We ran DFT (r2SCAN) on HfSTe in F4̄3m, No. 216 and found that its shear modulus (Hill average) is 22.65 GPa, its Young's modulus (Hill average) is 57.18 GPa, its elastic constant C11 is 64.43 GPa, its elastic constant C12 is 27.89 GPa, its elastic constant C44 is 26.15 GPa and its Poisson's ratio (Hill average) is 0.262.

We ran rVV10 on C4H6Se4 in P21/c (remark: doubtful: the cells may differ in a second way, such as a distortion that only some of them made, so their differences needn't come from the stated change) and found that its theoretical band gap is 0.00 eV.

We ran hybrid DFT (HSE06) on Zn₄SeTe₂S in Cm, No. 8 (-0.8% uniaxial deformation along [001]) and found that its theoretical band gap is 1.87 eV.

When Hg₂ZnS₂Se in C2, No. 5 is calculated with HSE06@PBE, the theoretical band gap is 1.57 eV.

When GaZn₂AgTe₄ in I4̄2m, No. 121 is calculated with N12, the volume is 29.2 Å³ per atom.

We ran EAM (force field) on Ni₇Fe₂ in P6̄2m, No. 189 (+1.2% (101̄0) biaxial strain) and found that its energy relative to the unstrained cell is 2.915 meV/atom and its mean in-plane stress, positive in tension is 3.369 GPa.

We ran PET-OMat-S (machine-learned potential) on MnSO₄ in Cmcm, No. 63 (-2.4% (001) biaxial strain) and found that its volume is 12.3 Å³ per atom. As measured, unstrained MnSO4 (Cmcm) has a volume of 12.09 Å³/atom (diffraction).

We ran DFT (PBEsol) on FeNaH₃ in P6₃/mmc, No. 194 (spin-parallel state) and found that its volume is 9.9 Å³ per atom.

When Sb₅Ga₃As₈ in Pmm2, No. 25 is calculated with hybrid DFT (HSE06), the theoretical band gap is 0.00 eV.

When NbCu2Co in P4/mmm is calculated with PET-OMat-S (machine-learned potential) (remark: doubtful: the cell is unstable against strain in DFT), the elastic constant C11 is 185.4 GPa, the elastic constant C12 is 207.6 GPa, the elastic constant C13 is 135.3 GPa, the elastic constant C33 is 199.0 GPa and the elastic constant C44 is 46.91 GPa.

When a two-dimensional crystal of Al₂SeS is calculated with DFT (PBEsol), the hole mass (harmonic mean over directions) is 2.458 m_e.

When Ti4GaC2S in P-6m2 is calculated with MACE-MPA-0 (machine-learned potential), the bulk modulus is 159 GPa.

We ran HISS on NiCaSi₂ in P6₃/mmc, No. 194 and found that its density of states within about 0.2 eV of the Fermi level is 0.229 states/eV per atom, its shear modulus (Hill average) is 49.73 GPa, its Young's modulus (Hill average) is 125.8 GPa, its energy relative to the Cmcm structure is -8.97 meV/atom, its Poisson's ratio (Hill average) is 0.265 and its longitudinal speed of sound in a polycrystal is 6.458 km/s.

We ran SevenNet-0 (machine-learned potential) on NaCuZrTe3 in Cmcm and found that its volume is 27.3 Å³ per atom.

We ran r2SCAN0 on FeS₆F₂ in P1̄, No. 2 (spins antiparallel between neighbouring (010) planes) and found that its theoretical band gap is 3.45 eV.

We ran DFT (r2SCAN) on Ti₅C₄N in Immm, No. 71 (+1.5% (010) biaxial strain) and found that its lattice constant a is 3.097 Å, its lattice constant b is 4.279 Å, its lattice constant c is 15.49 Å, its density is 4.875 g/cm³, its mean distance to the nearest neighbour is 2.139 Å and its shortest distance from N to its first shell of neighbours is 2.139 Å.

When Li₂GeTe₃ in Imm2, No. 44 is calculated with MS2, the theoretical smallest direct gap is 0.293 eV.

We ran DFT (LDA) on Cu₂PtCo₃ in Amm2, No. 38 and found that its density of states within about 0.2 eV of the Fermi level is 1.186 states/eV per atom, its spin polarisation near the Fermi level is -66.74 % and its largest spin moment on one atom is 1.633 μB.

When Ti₆O in P3̄1c, No. 163 (under biaxial strain of +3.6% in the (101̄0) plane, other dimensions fixed) is calculated with DFT (r2SCAN), the mean distance to the nearest neighbour is 2.131 Å, the shortest distance from Ti to its first shell of neighbours is 2.125 Å and the longest distance from Ti to its first shell of neighbours is 2.141 Å.

We ran DFT (LDA) on CaSr₃S₄ in P4/mmm, No. 123 and found that its theoretical band gap is 2.07 eV.

When rhombohedral S (under biaxial strain of -2.25% in the (112̄0) plane, other dimensions fixed) is calculated with rev-vdW-DF2, the median energy of the optical transitions is 4.548 eV, the energy relative to the unstrained cell is 3.077 meV/atom and the mean in-plane stress, positive in tension is -0.935 GPa.

When Ag₄Pd₇ in C2/m, No. 12 is calculated with SevenNet-l3i5 (machine-learned potential), the energy of formation is -0.03 eV per atom.

We ran DFT (PBEsol) on HfNb2TiO8 in P2/m (remark: doubtful) and found that its volume is 11.6 Å³ per atom.

We ran r2SCAN-L on Al₄NiLa₂Ge₂ in I4/mmm, No. 139 (+2.4% (100) biaxial strain) and found that its density of states within about 0.2 eV of the Fermi level is 0.530 states/eV per atom.